Simulation summary

Calculations on Re4Se3Te5 (Pm) with r2SCAN yield a density of states within about 0.4 eV of the Fermi level of 0.286 states/eV per atom.
Calculations on Li2MgSb (P63/mmc) with PBEsol (remark: without LO-TO splitting) yield a highest zone-center phonon of 368 cm-1.
Measurements on SnTe (Fm-3m) find a volume of 31.55 Å³/atom (diffraction). Calculations on rock-salt SnTe (Fm-3m) with MACE-MPA-0 (machine-learned potential) yield a volume of 33 Å³/atom.
Calculations on Ga3AlN2P2 (P3m1) (+1% biaxial strain in the (11-20) plane) with PBEsol yield a calculated band gap of 0.0 eV.
With MACE-MPA-0 (machine-learned potential), we obtain for PbGe (P63mc) a volume of 32 Å³/atom.
Calculations on LaAgTa2O7 (I-4m2) (-3% uniaxial strain along [110], other dimensions held) with PBEsol yield an electron effective mass of 0.50 m_e.
With PBEsol, we obtain for an ultrathin sheet of YVS6 (+4.8% biaxial strain in its plane) a magnetic moment of 0.1 μB/atom.
Calculations on TaNbCN (Pm) (-1.5% uniaxial strain along [100]) with PBE yield a density of states within about 0.2 eV of the Fermi level of 0.598 states/eV per atom, an energy relative to the unstrained cell of 0.987 meV/atom and a uniaxial stress, positive in tension of -1.886 GPa.
Calculations on VSn2S6 (P-3m1) (+3% uniaxial strain along [0001]) with LDA yield a magnetic moment of 0.1 μB/atom.
With PBE, we obtain for Ge5SiN8 (F-43m) (+1.5% uniaxial strain along [001], other dimensions held) (remark: doubtful) a hole mass (harmonic mean over directions) of 0.702 m_e.
Measurements on KTa0.5Nb0.5O3 (alloy) at ambient pressure find a band gap of 3.6 eV. With mBJ, we obtain for K2TaNbO6 (P4/mmm) (at 15 GPa) a calculated band gap of 2.6 eV.
With PBE+D3(BJ), we obtain for TaMo3S6Se2 (Pm) (+2% biaxial strain in the (001) plane) a density of states within about 0.4 eV of the Fermi level of 0.246 states/eV per atom, an energy relative to the unstrained cell of 10.70 meV/atom and a mean in-plane stress, positive in tension of 4.732 GPa.
Calculations on Ta2WCN2 (Pm) (+3.6% uniaxial strain along [001]) with PBEsol yield a density of states within about 0.2 eV of the Fermi level of 0.151 states/eV per atom.
Calculations on Ga5AlP6 (Cm) (-2% biaxial strain in the (001) plane) with PBEsol yield a lattice constant a of 6.531 Å, a lattice constant b of 11.31 Å, a lattice constant c of 6.710 Å, a density of 3.976 g/cm³, a mean distance to the nearest neighbour of 2.326 Å and a shortest distance from Ga to its first shell of neighbours of 2.325 Å.
Measurements on MnPtSb (F-43m) find a saturation moment per atom of 1.38 μB. With PBEsol, we obtain for MnPtSb (P4/nmm) a magnetic moment of 1.2 μB/atom.
Calculations on Fe2RhNi (P4/mmm) with PET-OMat-S (machine-learned potential) yield an elastic constant C11 of 170.9 GPa, an elastic constant C12 of 183.3 GPa, an elastic constant C13 of 131.5 GPa, an elastic constant C33 of 262.9 GPa and an elastic constant C44 of 93.40 GPa.
With PBE, we obtain for Si3P4 (I-43d) (remark: doubtful) a density of states within about 0.4 eV of the Fermi level of 0.256 states/eV per atom.
With PBE, we obtain for SnCdZn4O6 (Cm) a mean distance from the Sn site to its 4 nearest neighbours of 2.275 Å.
Calculations on hexagonal close-packed Al (-1.6% biaxial strain in the (0001) plane) with PBE yield a lowest optical phonon at the zone centre (negative if imaginary) of 139.2 cm⁻¹.
Calculations on ZnNi2O4 spinel (-1% biaxial strain in the (111) plane) with PBEsol yield a magnetic moment of 0.3 μB/atom.
Calculations on Nb4WC5 (R-3m) (on the lattice of Zr4WC5) with LAK yield a density of states within about 0.2 eV of the Fermi level of 0.484 states/eV per atom.
With LDA, we obtain for Hf2W2NbN5 (Cm) (on the lattice of Hf2Ti2NbN5) a density of states within about 0.2 eV of the Fermi level of 0.291 states/eV per atom.
With SCAN, we obtain for HfTa3C2N2 (P3m1) a density of states within about 0.2 eV of the Fermi level of 0.395 states/eV per atom.
With PBE, we obtain for Sc2InGaN4 (Pmm2) a formation energy of -0.8 eV/atom.
With PBEsol, we obtain for HfTiSe4 (Pc) (remark: doubtful: the gap is so narrow that the bands may be inverted) a hole mass (harmonic mean over directions) of 0.793 m_e.
With r2SCAN, we obtain for Pb2HfTiO6 (Amm2) (remark: without LO-TO splitting) a highest zone-center phonon of 802 cm-1.
Calculations on Ga5P3As2 (R3m) (-2.25% biaxial strain in the (0001) plane) with vdW-DF2 yield an energy relative to the unstrained cell of 10.89 meV/atom and a mean in-plane stress, positive in tension of -3.381 GPa.
Calculations on InBPSb (R3m) (on the lattice of InBPAs) with PBEsol yield a bulk modulus of 124 GPa.
Experimentally, NdCoO3 (Pm-3m) has a volume of 10.72 Å³/atom (diffraction). Calculations on cubic perovskite NdCoO3 with MACE-MPA-0 (machine-learned potential) (remark: not the ground state) yield a volume of 11 Å³/atom.
Calculations on KLaTi2O6 (Fm-3m) with r2SCAN (remark: without LO-TO splitting) yield a highest zone-center phonon of 843 cm-1.
With PBE, we obtain for anti-Ruddlesden-Popper Sr4P2O (+4.5% biaxial strain in the (001) plane) (remark: doubtful) an energy relative to the unstrained cell of 32.97 meV/atom.
With PBEsol, we obtain for ZrGeSi2O8 (P3m1) an electron effective mass of 0.72 m_e.